DFT results

PBE0@PBE gives O substituting for F in LiNbF6 (space group R-3) (4.17% O) (remark: doubtful) a theoretical widest gap near the Fermi level of 4.312 eV.
r2SCAN+D3(BJ)-ATM gives substitutional Ti on the Sc site (Ti_{Sc}) in cryolite-type Na3ScF6 (1 in 4) a theoretical widest gap near the Fermi level of 5.543 eV and a theoretical gap between filled and empty levels of 1.036 eV.
PBEsol predicts that Ca2CuO3 (space group Immm) has a volume of 12.3 Å³/atom. In experiments on it, the volume is 12.56 Å³/atom (diffraction).
HSE06 predicts that substitutional Mg on the Pd site (Mg_{Pd}) in TaPd2 (space group Immm) (1 in 18) (remark: doubtful: it includes the strain energy of another functional's geometry) has a substitution energy of 0.99 eV.
PBEsol+DMFT predicts that substitutional Hf on the Co site (Hf_{Co}) in Heusler MnCo2Si (space group Fm-3m) (1 in 16) has a largest lasting moment of a d shell in the paramagnet of 3.301 μB and a largest instantaneous moment of a d shell of 3.502 μB.
MACE-MPA-0 (machine-learned potential) predicts that Sn2Si3C2Ge3 (space group I-4m2) (remark: doubtful: it relaxed to a cell whose proportions differ from the given one's by over 8%) has a lowest optical phonon at the zone centre (negative if imaginary) of 52.11 cm⁻¹.
PET-OMat-S (machine-learned potential) predicts that Ti2WMoC4 (space group R3m) has an elastic constant C44 of 166.3 GPa, a Poisson's ratio (Hill average) of 0.266, a longitudinal speed of sound in a polycrystal of 7.753 km/s, a transverse speed of sound in a polycrystal of 4.380 km/s and an elastic Debye temperature of 666.2 K.
HSE06 predicts that ordered K0.6Na0.4I(010) (space group Immm) (6.8 Å film) has a theoretical smallest direct gap of 4.867 eV.
HSE06 gives TiMoSiGe (space group Pmm2) a density of states within about 0.4 eV of the Fermi level of 0.438 states/eV per atom.
r²SCAN gives the (11-20) surface of KOsF6 (space group R-3) (3.8 Å film) a largest spin moment on one atom of 2.286 μB.
r2SCAN+rVV10 gives SrGaP(010) (space group Pnma) (9.1 Å film) a work function of 3.35 eV.
r²SCAN predicts that substitutional Se on the Te site (Se_{Te}) in Ag3VTe4 (space group P-43m) (1 in 16) has a substitution energy of -0.39 eV.
HSE06 predicts that the (11-20) surface of PdCu2Sn2 (space group P-6m2) (6.6 Å film) has a theoretical band gap of 0.00 eV.
HSE06 gives SnGe2(100) (space group C2/m) (9.0 Å film, hydrogen-capped) (remark: doubtful: this k-mesh is coarse for a metal) an ionization potential of 5.10 eV.
MS0 predicts that HfGeO4 (space group P2_12_12) has a theoretical band gap of 3.72 eV.
r²SCAN gives the neutral Au vacancy (V_{Au}) (next to 7 Au, 3 In and 2 Pd) in PdAu4In (space group C2/m) (36-atom cell) a density of states within about 0.4 eV of the Fermi level of 0.307 states/eV per atom.
SevenNet-0 (machine-learned potential) predicts that Cu4MnHgGe2Te8 (space group Amm2) has a bulk modulus of 50 GPa.
r2SCAN+SOC gives Bi substituting for Si in Ti5Ge2Si (space group Fmmm) (1 in 4) (remark: doubtful: it includes the strain energy of another functional's geometry) a substitution energy of 1.02 eV.
PET-OMat-S (machine-learned potential) gives substitutional Y on the Zr site (Y_{Zr}) in Ba3Zr2TaO9 (space group P-3m1) (1 in 4) a substitution energy of -1.30 eV.
HSE06 gives the (100) surface of BaEr2NiO5 (space group Immm) (3.7 Å film) a magnetic moment of 0.89 μB/atom.
PBEsol predicts that Ca5Zn4Ge(110) (space group P4/mmm) (10.1 Å film) has a density of states within about 0.2 eV of the Fermi level of 0.768 states/eV per atom.
PBEsol predicts that Sn substituting for In (site 2 of 2) in Sc12ZnIn3 (space group P4/mmm) (1 in 6) has a density of states within about 0.4 eV of the Fermi level of 1.417 states/eV per atom.
optPBE-vdW predicts that substitutional S on the B site (S_{B}) in orthorhombic RuB2 (1 in 16) has a substitution energy of 2.78 eV.
BLYP gives YAlO2S (space group P4mm) (remark: doubtful: it includes the strain energy of another functional's geometry) a formation energy of -3.04 eV/atom.